First-principles data

mBEEF run on AlCuSiO4 (Imma, no. 74) finished: V/N = 9.2 A^3/atom
r2SCAN run on ZrPd2P2 (zirconium palladium phosphide) (P-3m1, no. 164) finished: V/N = 16.6 A^3/atom
HSE06+D3 run on Sn3S2Se4 (P-3m1, no. 164), under biaxial strain of +1.5% in the (0001) plane finished: V/N = 26.0 A^3/atom
PET-MAD-S 1.6 (machine-learned potential) run on hexagonal vanadium diboride finished: V/N = 7.7 A^3/atom [lab value: volume 7.82 Å³/atom (diffraction)]
HSE06 run on PbAg2SiTe4 (I-42m, no. 121) finished: V/N = 33.9 A^3/atom
r²SCAN+rVV10 run on ZnI2 (P-3m1) finished: V/N = 31.8 A^3/atom
HSE06 run on SrPdAs (Cmcm) finished: V/N = 23.8 A^3/atom
r2SCAN run on NaHf2N3 (P-3m1), +1% biaxial strain in the (0001) plane finished: V/N = 12.8 A^3/atom
PET-OMAD-S (machine-learned potential) run on ordered Sn0.875Ge0.125 (I-42m, no. 121) finished: V/N = 25.8 A^3/atom
r²SCAN+D3(BJ) run on CrB-type vanadium monoboride finished: V/N = 8.8 A^3/atom [lab value: volume 9.43 Å³/atom (diffraction)]
MACE-MPA-0 (machine-learned potential) run on TiAlSiN (P6_3mc, no. 186) (remark: doubtful: it relaxed to a cell whose proportions differ from the given one's by over 8%) finished: V/N = 12.2 A^3/atom
HSE06 run on Ni3Zn intermetallic (Pm-3m, no. 221) finished: V/N = 11.3 A^3/atom
PET-OMAD-S (machine-learned potential) run on wurtzite InAs (P63mc), -1.5% biaxial strain in the (0001) plane finished: V/N = 27.7 A^3/atom [lab value: unstrained InAs (F-43m): volume 27.79 Å³/atom (diffraction)]
PBEsol run on AlGaB2N4 (Cm, no. 8), under biaxial strain of -1.6% in the (100) plane finished: V/N = 8.1 A^3/atom
PET-MAD-S 1.6 (machine-learned potential) run on Cs2SI3ClBr2 (Fmm2) finished: V/N = 38.0 A^3/atom
PBEsol run on CdB2GeO6 (R-3, no. 148) finished: V/N = 9.7 A^3/atom